DFT results

## ScAlO₃ (C2/m), +1.5% (001) biaxial strain
LDA results
volume: 10.3 Å³ per atom
experiment: unstrained ScAlO3 (Pnma): volume 9.30 Å³/atom (293 K, diffraction)

## Sb₂SeTe₂ (R3m), -1.6% (0001) biaxial strain
PBE+D3(BJ) results
volume: 29.1 Å³ per atom
experiment: unstrained Sb2SeTe2 (R-3m): volume 30.32 Å³/atom (302 K, diffraction)

## Pt₃PdGeSi₃ (Pm), at a pressure of 5 GPa
PET-OMat-S (machine-learned potential) results
volume: 15.2 Å³ per atom

## GeSc₂S₄ (I4̄m2)
PET-OMat-S (machine-learned potential) results
volume: 20.9 Å³ per atom